Within PBEsol, fcc calcium metal (Fm-3m) is found to have a mean atomic volume of 40.6 Å³/atom. Experimentally, it has a volume of 43.34 Å³/atom (diffraction).
epsilon-Bi2O3 (Pccn) was studied in PBEsol, where its lattice constant b equals 12.62 Å, its unit cell dimension c equals 5.583 Å, its calculated density equals 8.826 g/cc and its average nearest-neighbor distance ⟨dNN⟩ equals 2.122 Å. As measured, it has a = 4.955, b = 12.73, c = 5.585 Å (293 K, diffraction, on the paper's own axes). As measured, Bi2O3 (α, P21/c) has a density of 9.39 g/cm³.
orthorhombic Nb5TaP6 (Imm2) ((010)-plane biaxial strain: -1.2%) was studied in PET-OMAD-S (machine-learned potential), where its E_strained − E_unstrained equals 3.841 meV/atom and its mean in-plane stress σ∥ (positive = tensile) equals -3.328 GPa.
Within PBEsol, cubic SiSn (Fm-3m) (remark: doubtful: it includes the strain energy of another functional's geometry) is found to have an energy difference ΔE with respect to the Amm2 phase of 4.01 meV/atom.
Within PBEsol+SOC, tetragonal Th2SbPTe2 (P-4m2) (keeping the Th2AsPTe2 lattice) is found to have a near-Fermi-level density of states (DOS, window half-width ≈ 0.2 eV) of 0.356 states/eV per atom.
Within PBEsol, wurtzite-derived magnesium germanium nitride (remark: without LO-TO splitting) is found to have a highest optical phonon frequency at Γ of 772 1/cm.
orthorhombic manganese monophosphide (MnP) (Pnma) was studied in SevenNet-0 (machine-learned potential), where its mean atomic volume equals 11.8 Å³/atom. Measurements on MnP (Pnma) find a volume of 12.34 Å³/atom (diffraction).
Within PBEsol, BaPbZr2O6 (Fm-3m) is found to have a Hill-averaged shear modulus GH of 89.94 GPa, an E_Hill of 228.6 GPa, an elastic constant C11 of 322.4 GPa, an elastic constant C12 of 88.11 GPa and an elastic constant C44 of 75.30 GPa.
monoclinic SnTi2WS8 (C2/m) was studied in vdW-DF-cx, where its near-Fermi-level density of states (DOS, window half-width ≈ 0.4 eV) equals 0.386 states/eV per atom.
NaVO2 (C2/m) (+0.5% biaxial strain in the (001) plane) was studied in PBEsol, where its mean atomic volume equals 10.1 Å³/atom.
zinc-blende SnGe was studied in PET-OMAD-S (machine-learned potential), where its mean atomic volume equals 28.5 Å³/atom.
Within SevenNet-0 (machine-learned potential), trigonal AlGa2P2Sb (P3m1) is found to have a Hill-averaged shear modulus GH of 24.17 GPa, an E_Hill of 64.52 GPa, an elastic constant C11 of 98.75 GPa, an elastic constant C12 of 47.35 GPa, an elastic constant C13 of 45.10 GPa and an elastic constant C33 of 114.9 GPa.
Within PBE, AuIn2Sn2 (C2/c) (+3.6% uniaxial strain along [001]) is found to have a mean atomic volume of 26.3 Å³/atom.
Within WC, cubic Co4HfSc (F-43m) is found to have a near-Fermi-level density of states (DOS, window half-width ≈ 0.2 eV) of 1.083 states/eV per atom.
tetragonal TiZrSr2O6 (P4mm) (at 4 GPa) was studied in PBEsol (remark: doubtful), where its reciprocal of the direction-averaged inverse hole effective mass equals 1.279 m0.
TiTaSiGe (Pmmm) (+2% biaxial strain in the (001) plane, other dimensions held) was studied in r²SCAN, where its near-Fermi-level density of states (DOS, window half-width ≈ 0.2 eV) equals 0.444 states/eV per atom, its E_strained − E_unstrained equals 11.73 meV/atom and its mean in-plane stress σ∥ (positive = tensile) equals 5.877 GPa.